Computed values

Compound  Symmetry  System  measured  Functional  Calculated Eg [eV]
AgAl3P2Se2  P-4m2  -  -  SOGGA11-X  4.04
GaInTe2  R3m  -  -  TASK  1.20
Ag2ZnSnTe4  I-4  +0.75% biaxial strain in the (001) plane  -  HSE06  0.88
TaP  I41md  -2.4% uniaxial strain along [110]  unstrained TaP (I41md): band gap 0 eV (metallic, no gap)  WC  0.00
Ni4RhTa  F-43m  under biaxial strain of -1.5% in the (001) plane  -  HSE06  0.00
C4GeSi4Sn  P3m1  -  -  r2SCAN  0.00
CN3Ti4  Pmmm  constrained to the Zr4CN3 lattice  -  HSE06  0.00
Cl  P2_1/c  4.5 GPa  -  HSE06+D3  4.02